How well do first-principles methods describe Na6Mg2(CO3)4(SO4) (Fd-3)?

Volume. Calculations give 11.44 Å³/atom with r²SCAN. In the lab it is 11.59 Å³/atom (298 K, diffraction).

Density. Calculations give 2.62 g/cm³ with r²SCAN. In the lab it is 2.588 g/cm³ (tychite) and 2.59 g/cm³ (tychite, calculated from X-ray cell).